formula  symmetry  case  expt.  method  remark  result
SbTe5  P2/m  substitutional P impurity at the Sb site, 1 of 4 replaced  -  r²SCAN  doubtful: the cells may differ in a second way, such as a distortion that only some of them made, so their differences needn't come from the stated change  substitution energy 0.56 eV
germanium dioxide (GeO2)  Pnma  substitutional In impurity at the Ge site, 1 of 8 replaced  undoped GeO2 (rutile, P42/mnm): band gap 4.68 eV (10 K, optical absorption)  DD-r2SCANH  -  calculated widest gap near the Fermi level 2.991 eV; net spin moment of the cell 1 μB; largest spin moment on one atom 0.746 μB